Simulation summary

Formula & Space group & Case & Method & Remark & Highest zone-center phonon [cm⁻¹] & measured \\
\hline
Pt2Ru & P-3m1 & - & DFT-PBEsol & without LO-TO splitting & 212 & - \\
Ca3SeC3 & P-6m2 & -0.75% uniaxial strain along [0001] & DFT-r2SCAN & without LO-TO splitting & 1738 & - \\
ZnMgO2 & R3m & -3% uniaxial strain along [11-20] & DFT-PBEsol & without LO-TO splitting & 550 & - \\
AgPdRhTi & Pmmm & on the lattice of ZrRhPdAg & DFT-PBEsol & without LO-TO splitting & 201 & - \\
ZnMg5Te6 & P-31m & -1% uniaxial strain along [0001] & DFT-HSE06 & without LO-TO splitting & 299 & - \\
CdPd5As & P4/mmm & - & HSEsol & without LO-TO splitting & 246 & - \\
Ge3Si7 & R3m & -0.75% biaxial strain in the (0001) plane & Tersoff (force field) & without LO-TO splitting & 527 & Ge3Si7 (alloy, Fd-3m): highest zone-centre phonon = 499 cm⁻¹ (film, Raman) \\
Se & C2/m & at 4 GPa & rVV10 & without LO-TO splitting & 336 & Se (trigonal, P3121) at ambient pressure: highest zone-centre phonon = 237 cm⁻¹ (A1 Raman) \\
AlIn3PAs3 & P3m1 & - & DFT-PBEsol & without LO-TO splitting & 357 & - \\
Au3AsTe4 & I-42m & +2.25% biaxial strain in the (001) plane, other dimensions held & DFT-PBEsol & without LO-TO splitting & 157 & - \\
L12 Pt3Sn & Pm-3m & -0.5% biaxial strain in the (111) plane & DFT-r2SCAN & without LO-TO splitting & 174 & - \\
CsH2N & Cm & -1% biaxial strain in the (100) plane & PET-MAD-S 1.6 (machine-learned potential) & doubtful: it relaxed to a cell whose proportions differ from the given one's by over 8%; without LO-TO splitting & 3435 & - \\
CoMn & Pmma & -0.5% biaxial strain in the (001) plane & DFT-PBEsol & without LO-TO splitting & 332 & - \\
NiNbHf & Ima2 & - & DFT-PBEsol & without LO-TO splitting & 290 & - \\
Bi2SnSr2 & Cmc2_1 & - & DFT-r2SCAN & without LO-TO splitting & 141 & - \\
Au3Ni & P4/mmm & - & DFT-HSE06 & without LO-TO splitting & 209 & - \\
MgHg2Zn2S5 & R3m & - & DFT-PBEsol & without LO-TO splitting & 375 & - \\
AlGa2Sb3 & C222_1 & - & DFT-r2SCAN & without LO-TO splitting & 318 & - \\
ScSr2O3Cl & P4/nmm & +3% uniaxial strain along [110] & DFT-r2SCAN & without LO-TO splitting & 666 & - \\
RuPt4 & I4/m & - & DFT-PBEsol & without LO-TO splitting & 186 & - \\
K4OBrI & I4mm & - & DFT-PBEsol & without LO-TO splitting & 282 & - \\
Ru3FeCo4 & Im-3m & - & DFT-r2SCAN & without LO-TO splitting & 291 & - \\
HfCaGeO5 & C2/c & +2% biaxial strain in the (001) plane & DFT-r2SCAN & without LO-TO splitting & 859 & - \\
Ba2NH & P-3m1 & - & DFT-PBEsol & without LO-TO splitting & 686 & - \\